| Formula | Symmetry | experimental value | Method | B0 [GPa] |
|---|---|---|---|---|
| Sc6Sn2O | Fm-3m, no. 225 | - | SevenNet-0 (machine-learned potential) | 79 |
| BeMgCd2Te3Se | Cm, no. 8 | - | DFT (PBEsol) | 46 |
| NbRhPb | F-43m, no. 216 | - | DFT (LDA) | 169 |
| CuNb2Sb3 | P-4m2, no. 115 | - | DFT (LDA) | 144 |
| Al2NP | P3m1, no. 156 | - | DFT (PBEsol) | 117 |
| Sc4AsP2Te | Cmmm, no. 65 | - | DFT (PBEsol) | 93 |
| Ti3ZnCo2 | P4/mmm | - | PET-OMat-S (machine-learned potential) | 138 |
| YZrZn2 | Amm2, no. 38 | - | PET-MAD-S 1.6 (machine-learned potential) | 71 |
| ordered PdAl0.5In1.5 | Pn-3m, no. 224 | - | DFT (r2SCAN) | 96 |
| rock-salt strontia | Fm-3m, no. 225 | bulk modulus 88 GPa (ultrasonics) | AFQMC | 94 |
| RbHgAlF6 | P312, no. 149 | - | HISS+SOC | 33 |
| Hf5ZrGa2N2 | Amm2 | - | DFT (PBEsol) | 167 |
| TaNb2VN4 | Pmm2, no. 25 | - | PET-OMAD-S (machine-learned potential) | 304 |
| NbSi4C5 | I-4, no. 82 | - | GFN1-xTB (tight binding) | 182 |
| Sr2YLaIr | P4/mmm | - | PET-MAD-S 1.6 (machine-learned potential) | 34 |
| Ru4CuAl5 | P4/mmm | - | DFT (PBEsol) | 197 |
| Sr2Pt3Ge | R-3m, no. 166 | - | DFT (PBEsol) | 116 |
| CsN3 (cesium azide) | R-3m, no. 166 | CsN3 (I4/mcm): bulk modulus 18 GPa (powder, 295 K, synchrotron XRD in a diamond anvil cell) | DFT (PBEsol) | 14 |
| TiRuTe | F-43m | - | DFT (r2SCAN) | 159 |
| Ti2SnO6 | P-31m, no. 162 | - | DFT (PBEsol) | 210 |
| Al2B4N3P3 | C222, no. 21 | - | DFT (PBEsol) | 186 |
| Y6Zn4InGa | C2/m, no. 12 | - | DFT (PBEsol) | 68 |
| NbW2Mo | Fm-3m, no. 225 | - | PET-MAD-S 1.6 (machine-learned potential) | 189 |
| Th3S3H3IBr2 | Cm, no. 8 | - | rVV10 | 35 |